KTaO3 in Pm-3m, +2% biaxial strain in the (110) plane; HSE06; density ρ: 6.833 g cm⁻³; mean NN distance: 2.164 Å; shortest center-to-vertex distance in the Ta coordination polyhedron: 2.001 Å; longest Ta bond length in the first coordination shell: 2.034 Å; lattice strain perpendicular to the (110) planes: -1.278 % [measured: unstrained KTaO3 (cubic perovskite, Pm-3m): density 7.012 g/cm³]
CrNi2Al3 in P4/mmm, -1% biaxial strain in the (001) plane; r2SCAN (remark: not the ground state); unit cell dimension a: 2.859 Å; cell length c: 9.113 Å; density ρ: 5.580 g cm⁻³; mean NN distance: 2.506 Å; shortest center-to-vertex distance in the Cr coordination polyhedron: 2.626 Å; longest Cr bond length in the first coordination shell: 3.120 Å
SrMnPb in P4/nmm, on the lattice of SrMnGe; HSE06; magnetic moment: 1.26 Bohr magnetons per atom
TiSnPtS6 in R3, -1% biaxial strain in the (0001) plane; TASK (remark: doubtful); CBM effective mass: 1.39 m₀
h-WO3 in P6/mmm, +1% biaxial strain in the (11-20) plane; r2SCAN; volume per atom: 15.3 Å^3/atom [measured: unstrained WO3 (P6/mmm): volume 14.99 Å³/atom (diffraction)]
AlVO4 in Cmcm; r2SCAN; bulk modulus B_0: 121 GPa
layered hexagonal MgMoN2, +0.5% uniaxial strain along [11-20]; LDA; calculated bandgap energy: 0.72 eV
FePb in P6/mmm, spins up-up-down; AM05; magnetic moment: 0.29 Bohr magnetons per atom
SnSeS in P4/mbm; LAK; mean density of states in a window of roughly ±0.4 eV centred on E_F: 0.053 states/eV per atom
Ni6ZnPb in P-6m2; PBEsol; volume per atom: 12.1 Å^3/atom
Ba3GeO in Pm-3m; LAK; E_f: -1.42 eV per atom
Co3Ru7 in C2/m; PBEsol; E_f: 0.14 eV per atom
Hf6RhIn2 in P-62m; r2SCAN; volume per atom: 21.1 Å^3/atom
MgAl2Se4 in Aem2; LDA (remark: doubtful: it includes the strain energy of another functional's geometry); E_f: -0.97 eV per atom
MnCu5P in P4/mmm; MACE-MPA-0 (machine-learned potential); volume per atom: 13.2 Å^3/atom
HfTaV2Ge2 in P4mm; PBEsol+DMFT; max. long-lived d moment (PM state): 0.125 μ_B; max. instantaneous d moment: 1.818 μ_B; mass enhancement factor: 1.135